| formula | space group | system | method | remark | result | experiment |
|---|---|---|---|---|---|---|
| Mn₆FeNi | Pm-3 | - | DFT-PBE | doubtful | mass density 8.614 g/cc; average distance from each atom to its closest neighbor 2.260 Å; length of lattice vector a 4.407 Å; mean distance between the manganese site and the 14 closest atoms 2.561 Å | - |
| Li2AgAl | Fm-3m | - | DFT (LDA) | - | mass density 4.393 g/cc; average distance from each atom to its closest neighbor 2.633 Å; length of lattice vector a 6.081 Å; mean distance between the aluminum site and the 8 closest atoms 2.633 Å | - |
| NbP | Fm-3m | - | DFT-PBEsol | - | mass density 6.504 g/cc; average distance from each atom to its closest neighbor 2.510 Å; length of lattice vector a 5.020 Å; mean distance between the phosphorus site and the 6 closest atoms 2.510 Å | NbP (tetragonal, I41md): density = 6.5 g/cm³ (298 K) |
| Sn₃PbS₄ | Pm-3m | - | DFT-PBEsol | - | mass density 5.939 g/cc; average distance from each atom to its closest neighbor 2.891 Å; length of lattice vector a 5.783 Å; mean distance between the sulfur site and the 6 closest atoms 2.891 Å | - |
| τ-AlMn | P4/mmm | - | DFT-PBE | - | mass density 5.147 g/cc; average distance from each atom to its closest neighbor 2.615 Å; length of lattice vector a 2.748 Å; length of lattice vector c 3.499 Å; mean distance between the aluminum site and the 12 closest atoms 2.659 Å | a = 2.773, c = 3.608 Å (powder, synchrotron X-ray diffraction); AlMn (τ (L1_0), P4/mmm): density = 5.2 g/cm³ |
| CuAu-ordered In₀.₅Al₀.₅As | P-4m2 | - | DFT-PBEsol | - | mass density 4.769 g/cc; average distance from each atom to its closest neighbor 2.512 Å; length of lattice vector a 4.158 Å; length of lattice vector c 5.874 Å; mean distance between the arsenic site and the 4 closest atoms 2.547 Å | - |
| HBr | I4mm | - | r2SCAN+D3(BJ) | - | mass density 2.851 g/cc; average distance from each atom to its closest neighbor 1.426 Å; length of lattice vector c 5.535 Å; closest interatomic contact involving hydrogen 1.426 Å | HBr (cubic, Fm-3m): density = 2.78 g/cm³ (100 K) |
| α-Co₂Si | - | ↑↓↑↓ spin stacking of (010) planes | DFT-PBE | - | mass density 7.625 g/cc; average distance from each atom to its closest neighbor 2.304 Å | Co2Si (C37, Pnma): density = 7.28 g/cm³ |
| CaBGeN | P4/nmm | - | DFT-PBEsol | - | mass density 4.143 g/cc; average distance from each atom to its closest neighbor 1.855 Å; length of lattice vector a 3.742 Å; length of lattice vector c 7.873 Å; mean distance between the germanium site and the 8 closest atoms 2.496 Å | - |
| Sr2ZrSnO6 | Fm-3m | - | DFT-PBEsol | - | mass density 5.811 g/cc; average distance from each atom to its closest neighbor 2.212 Å; length of lattice vector a 8.193 Å; mean distance between the strontium site and the 4 closest atoms 2.897 Å | - |
| PbBi | P4/mmm | - | DFT-PBE | - | mass density 10.69 g/cc | - |
| Ru₃Co₂Ni | P4/mmm | - | DFT-PBE | - | mass density 10.61 g/cc; average distance from each atom to its closest neighbor 2.534 Å; length of lattice vector a 3.030 Å; length of lattice vector c 8.177 Å; Ru-site bond distance averaged over the first neighbor shell 2.617 Å | - |
| Mo₄N₃ | I4/mmm | - | DFT-PBEsol | - | mass density 9.420 g/cc; average distance from each atom to its closest neighbor 2.107 Å; length of lattice vector a 4.226 Å; length of lattice vector c 8.406 Å; Mo-site bond distance averaged over the first neighbor shell 2.123 Å | - |
| CoRu2 | Fm-3m | - | DFT-PBEsol | - | mass density 10.24 g/cc; average distance from each atom to its closest neighbor 2.395 Å; length of lattice vector a 5.532 Å; mean distance between the ruthenium site and the 4 closest atoms 2.395 Å | - |
| pyrite-type CdS₂ | - | - | DFT-PBE | - | mass density 4.464 g/cc; average distance from each atom to its closest neighbor 2.303 Å; length of lattice vector a 6.404 Å; mean distance between the cadmium site and the 6 closest atoms 2.736 Å | a = 6.303 Å (powder) |
| NbSe₂ | I4₁/amd | - | DFT-PBEsol | - | mass density 6.621 g/cc; average distance from each atom to its closest neighbor 2.538 Å; length of lattice vector a 5.065 Å; length of lattice vector c 9.811 Å; mean distance between the selenium site and the 3 closest atoms 2.567 Å | NbSe2 (P63/mmc): density = 6.28 g/cm³ |
| LiBiO₃ | R-3c | - | DFT-PBEsol | - | mass density 7.309 g/cc; average distance from each atom to its closest neighbor 1.951 Å; length of lattice vector a 5.404 Å; length of lattice vector c 14.22 Å; mean distance between the bismuth site and the 6 closest atoms 2.113 Å | - |
| zinc-blende InSb | F-43m | -1% uniaxial strain along [001] | DFT-PBE | - | mass density 5.460 g/cc; average distance from each atom to its closest neighbor 2.859 Å; min. Sb–1NN distance 2.859 Å; first-shell Sb bond distance (max.) 2.859 Å; mean transverse strain ε_trans 0.357 % | unstrained InSb (zincblende, F-43m): density = 5.7751 g/cm³ (300 K) |
| Sr₂TiNbSe₆ | P4/mmm | - | DFT-PBE | - | mass density 5.032 g/cc; average distance from each atom to its closest neighbor 2.711 Å; length of lattice vector a 5.065 Å; length of lattice vector c 10.16 Å; mean distance between the selenium site and the 2 closest atoms 2.535 Å | - |
| AuSb4 | Ccce | - | DFT-r2SCAN | - | mass density 8.236 g/cc; average distance from each atom to its closest neighbor 2.779 Å; length of lattice vector a 6.404 Å; lattice parameter b 12.91 Å; length of lattice vector c 6.672 Å; mean distance between the antimony site and the 4 closest atoms 3.016 Å | - |
| CuZn₂ScS₄ | I-42m | - | DFT-PBEsol | - | mass density 3.849 g/cc; average distance from each atom to its closest neighbor 2.320 Å; length of lattice vector a 5.341 Å; length of lattice vector c 11.12 Å; mean distance between the scandium site and the 4 closest atoms 2.438 Å | - |
| Tl3NbSe4 | I-43m | +2% biaxial strain in the (110) plane | DFT-PBE | - | mass density 6.423 g/cc; average distance from each atom to its closest neighbor 2.747 Å; min. Nb–1NN distance 2.417 Å; first-shell Nb bond distance (max.) 2.424 Å; out-of-plane strain normal to (110) -2.372 % | - |
| InF₃ | Pm-3m | - | DFT-PBE | - | mass density 3.870 g/cc; average distance from each atom to its closest neighbor 2.096 Å; length of lattice vector a 4.193 Å; mean distance between the indium site and the 6 closest atoms 2.096 Å | InF3 (hexagonal, R-3c): density = 4.39 g/cm³ (298 K) |
| Ti3CN2 | C2/m | Immm order | DFT-r2SCAN | - | mass density 5.225 g/cc; average distance from each atom to its closest neighbor 2.125 Å | - |
| HgC₂Se₂ | Pc | - | DFT-PBEsol | - | mass density 4.867 g/cc; average distance from each atom to its closest neighbor 1.718 Å; length of lattice vector a 5.016 Å; lattice parameter b 6.509 Å; length of lattice vector c 8.185 Å; cell angle beta (conventional cell) 102.3 ° | - |
| WZrRuN₃ | P-6 | - | DFT-PBEsol | - | mass density 10.39 g/cc; average distance from each atom to its closest neighbor 2.107 Å; length of lattice vector a 5.174 Å; length of lattice vector c 2.882 Å; mean distance between the tungsten site and the 6 closest atoms 2.094 Å | - |
| AgBiTeCl₂ | Cmcm | - | rev-vdW-DF2 | - | mass density 6.099 g/cc; average distance from each atom to its closest neighbor 2.845 Å; length of lattice vector a 4.217 Å; lattice parameter b 14.65 Å; length of lattice vector c 9.085 Å; mean distance between the tellurium site and the 4 closest atoms 2.803 Å | - |
| YPt₂CdP | P4/nmm | - | DFT-PBEsol | - | mass density 10.88 g/cc; average distance from each atom to its closest neighbor 2.632 Å; length of lattice vector a 4.372 Å; length of lattice vector c 9.942 Å; mean distance between the cadmium site and the 5 closest atoms 2.640 Å | - |
| Cs₂RbI₃ | I4/mmm | - | DFT-PBE | - | mass density 3.489 g/cc; average distance from each atom to its closest neighbor 3.819 Å; length of lattice vector a 5.481 Å; length of lattice vector c 23.19 Å; mean distance between the iodine site and the 6 closest atoms 3.873 Å | - |
| Ag₂SeP | R-3m | - | DFT-PBEsol | - | mass density 7.399 g/cc; average distance from each atom to its closest neighbor 2.602 Å; length of lattice vector a 3.785 Å; length of lattice vector c 17.67 Å; mean distance between the phosphorus site and the 6 closest atoms 2.567 Å | - |
| Tl₆Sb₅Bi | P-4m2 | - | DFT-PBE | - | mass density 7.096 g/cc; average distance from each atom to its closest neighbor 2.952 Å; length of lattice vector a 4.834 Å; length of lattice vector c 20.47 Å; mean distance between the thallium site and the 4 closest atoms 2.959 Å | - |
| ordered Sn₀.₅Si₀.₅O₂ | P-42₁m | - | DFT-PBEsol | - | mass density 5.900 g/cc; average distance from each atom to its closest neighbor 1.833 Å; length of lattice vector a 4.473 Å; length of lattice vector c 5.931 Å; mean distance between the silicon site and the 6 closest atoms 1.823 Å | - |